crystal; space group; case; functional; remark; result; lab value
SbB3P2As2; P3m1; on the lattice of AlB3P2As2; GFN1-xTB (tight binding); -; density of states within about 0.2 eV of the Fermi energy 0.310 states/eV per atom; -
tetragonal CaRhSi3; I4mm; -; optB88-vdW; doubtful: it includes the strain energy of another functional's geometry; E_f -0.6 eV per atom; -
rhombohedral Al7NP3As3; R3m; -; MS0; doubtful: it includes the strain energy of another functional's geometry; E_f -0.7 eV per atom; -
cubic Mo3Rh; Fm-3m; -; r2SCAN; -; "density of states within about 0.2 eV of the Fermi energy 1.827 states/eV per atom; ⟨v_F⟩ 2.568 10⁵ m/s; orientationally averaged unscreened plasma frequency 5.696 eV; ⟨ρλ⟩ (orientational average) 5.223 10⁻¹⁶ Ω m²"; -
Zr3CdC; Pm-3m; -; r²SCAN+rVV10; -; density of states within about 0.2 eV of the Fermi energy 0.501 states/eV per atom; -
triclinic NbMoW10; P-1; -; PBEsol; -; Debye characteristic temperature from elastic data 383.3 K; -
Li3Sn; Fm-3m; at 3 GPa; HSE06; -; "density of states within about 0.2 eV of the Fermi energy 0.263 states/eV per atom; ⟨v_F⟩ 9.857 10⁵ m/s"; -
tetragonal EuAgSeF; P4/nmm; -; PBEsol; -; frequency of the lowest Γ-point optical mode (negative values denote imaginary frequencies) 48.18 cm⁻¹; -
PdPtGe; P4/nmm; on the lattice of PdNiGe; MS-PBEl; -; density of states within about 0.2 eV of the Fermi energy 0.138 states/eV per atom; -
orthorhombic SrCaAu2Zn; Imm2; -; MS-PBEl; -; mean atomic volume 25 Å³/atom; -
hexagonal indium oxide (In2O3); P63/mmc; -; PBEsol; without LO-TO splitting; highest phonon wavenumber at q = 0 (without LO–TO splitting) 600 cm⁻¹; In2O3 (cubic bixbyite, Ia-3): highest zone-centre phonon 628 cm⁻¹ (powder, 300 K, Raman scattering)
orthorhombic Zn3S2Se; Imm2; -; PET-MAD-S 1.6 (machine-learned potential); -; mean atomic volume 21 Å³/atom; -
tetragonal Al7NP6; I-4m2; -; r2SCAN; -; mean atomic volume 19 Å³/atom; -
tetragonal PtRh3Cu2Al6; I4mm; -; PBEsol; -; E_f -0.8 eV per atom; -
cubic Sc2RuIr; Fm-3m; -; PBEsol; -; bulk modulus B 173 GPa; -
hexagonal molybdenum diarsenide (MoAs2); P-6m2; -; HSE06; without LO-TO splitting; highest phonon wavenumber at q = 0 (without LO–TO splitting) 333 cm⁻¹; -